Calculated properties

At the revTPSS level, trigonal Pb5SnSe3Te3 (No. 156) (remark: doubtful: it includes the strain energy of another functional's geometry) shows a formation energy of -0.5 eV/atom.

At the HSE06 level, rhombohedral Al4AsBi3 (No. 160) shows a formation energy of -0.1 eV/atom.

At the r²SCAN+SOC level, orthorhombic intermetallic ZrInSn (No. 63) shows a formation energy of -0.4 eV/atom.

At the PBEsol level, tetragonal magnesium cadmium zinc telluride (MgCdZn2Te4) (No. 82) shows a formation energy of -0.5 eV/atom.

At the r²SCAN+D3(BJ)-ATM level, orthorhombic LaGaOTe2 (No. 29) (remark: doubtful: it includes the strain energy of another functional's geometry) shows a formation energy of -1.8 eV/atom.

According to PBEsol, LaMg2Ag4 (I4/mmm) has a formation energy of -0.3 eV/atom.

According to r2SCAN, rhombohedral SrGeTe2 (No. 166) has a formation energy of -0.9 eV/atom.

According to PBEsol, tetragonal intermetallic TiRu5Al4 (No. 123) has a formation energy of -0.7 eV/atom.

According to optPBE-vdW, rhombohedral lanthanum nickel aluminum germanide (LaNiAl4Ge2) (No. 166) has a formation energy of -0.5 eV/atom.

According to r²SCAN+rVV10, monoclinic cesium rubidium indium bromide (CsRb2InBr4) (No. 10) has a formation energy of -1.8 eV/atom.

According to rev-vdW-DF2, stibnite (antimony sulfide) (remark: doubtful: it includes the strain energy of another functional's geometry) has a formation energy of -0.4 eV/atom. Measurements on Sb2S3 (Pnma) find a formation enthalpy of -151.7 kJ/mol (298 K, EMF of concentration cells).

According to optPBE-vdW, hexagonal rubidium barium arsenide (RbBaAs) (No. 194) has a formation energy of -0.9 eV/atom.

At the r²SCAN+rVV10 level, MgCrO4 (P21/c) shows a formation energy of -2.2 eV/atom. In experiments on MgCrO4 (phase not stated), the formation enthalpy is -318.3 kcal/mol.

At the r2SCAN level, cubic Mg4TeSe3 (No. 221) shows a formation energy of -1.3 eV/atom.

At the LDA level, Ca2Cd2SiGe (Imma) shows a formation energy of -0.4 eV/atom.

At the r2SCAN level, Au2CaSiTe4 (I-42m) shows a formation energy of -0.4 eV/atom.

According to AM05, orthorhombic magnesium aluminum indium sulfide (MgAlInS4) (No. 16) (remark: doubtful: it includes the strain energy of another functional's geometry) has a formation energy of -0.9 eV/atom.

At the PBEsol+D3 level, tetragonal cesium cadmium arsenide (CsCdAs) (No. 129) (remark: doubtful: it includes the strain energy of another functional's geometry) shows a formation energy of -0.4 eV/atom.

According to HSE06, Ag2In (Pmmn) (remark: doubtful: it includes the strain energy of another functional's geometry) has a formation energy of 0.0 eV/atom.

According to LDA, orthorhombic intermetallic TaMoRhPt (No. 47) has a formation energy of -0.5 eV/atom.

At the PBEsol level, orthorhombic Cd3HgSSeTe2 (No. 38) shows a formation energy of -0.4 eV/atom.

According to HSE06, orthorhombic Ga2BiSbO8 (No. 71) has a formation energy of -1.4 eV/atom.

At the PBEsol level, SrCa2Te2Se (C2/m) (remark: doubtful: it relaxed to a cell whose proportions differ from the given one's by over 8%) shows a formation energy of -1.8 eV/atom.

At the r2SCAN level, orthorhombic In2Ga2N3As (No. 25) shows a formation energy of -0.2 eV/atom.